Computed values

glaserite NaK$_{3}$S$_{2}$O$_{8}$ (under an applied pressure of 2.5 GPa) was studied in PBEsol (remark: doubtful), where its hole effective mass m$_{h}$* harmonically averaged over directions equals 4.035 m0.
Within PET-OMAD-S+D3(BJ) (machine-learned potential), Al$_{4}$Te$_{2}$SeS (space group P3m1, No. 156) (remark: without LO-TO splitting) is found to have an ω$_{max}$(Γ) of 450 cm^-1.
A sheet of MnFeBr4 (+2% uniaxial strain in its plane, at right angles to a shortest lattice vector) was studied in RPBE, where its total magnetic moment per atom equals 1.5 μB/atom.
Within HSE06, ZrHfSe$_{4}$ (space group C2/m, No. 12) (remark: doubtful: the step to a band edge, which was taken from another method's bands, may not hold here) is found to have a calculated electronic band gap of 0.8 eV.
A free-standing 2D crystal of hafnium(IV) selenide (both in-plane lattice constants changed by -1%) was studied in PBE, where its calculated lowest direct band-gap energy E$_{dir}$ equals 1.243 eV.
bcc indium metal was studied in PBEsol, where its mean atomic volume equals 26 Å^3/atom. As measured, In (I4/mmm) has a volume of 25.49 Å³/atom (diffraction).
Within r²SCAN+rVV10, PtIrSi$_{2}$ (space group Pmn2$_{1}$, No. 31) is found to have a N(E) within ~0.2 eV of E$_{F}$ of 0.122 states/eV per atom.
Within r²SCAN+rVV10, PbLiN (space group P4$_{2}$/mmc, No. 131) (under an applied pressure of 3 GPa) is found to have a N(E) within ~0.2 eV of E$_{F}$ of 0.221 states/eV per atom.